formula  symmetry  system  theory  remark  volume [Å³/atom]  expt.
orthorhombic Pt1 Sn4  No. 68  +0.75% biaxial strain in the (001) plane  AM05  -  23.6  unstrained Pt1 Sn4 (Ccce): volume 23.39 Å³/atom (diffraction)
tetragonal Al1 La2 O6 Ru1  No. 123  -  PET-OMat-S (machine-learned potential)  -  11.8  -
rhombohedral Ba1 O6 Sc2 Ti1  No. 155  at 5 GPa  rigid-ion Morse (force field)  -  12.7  -
tetragonal Bi1 Li1 O6 Ti2  No. 123  -  SevenNet-l3i5 (machine-learned potential)  -  11.7  -
Cd2SSe  P-4m2  -  Stillinger-Weber (force field)  -  26.2  -
orthorhombic Co1 Mn1 Ni2  No. 47  -0.8% biaxial strain in the (001) plane  LDA  not the ground state; doubtful  10.0  -
Cu2Cd5  P63/mmc  -  SevenNet-l3i5 (machine-learned potential)  -  19.0  -
orthorhombic antimony sulfobromide  No. 62  -1% biaxial strain in the (010) plane  PBE+D3(BJ)  -  25.7  unstrained SbSBr (Pnma): volume 26.01 Å³/atom (diffraction)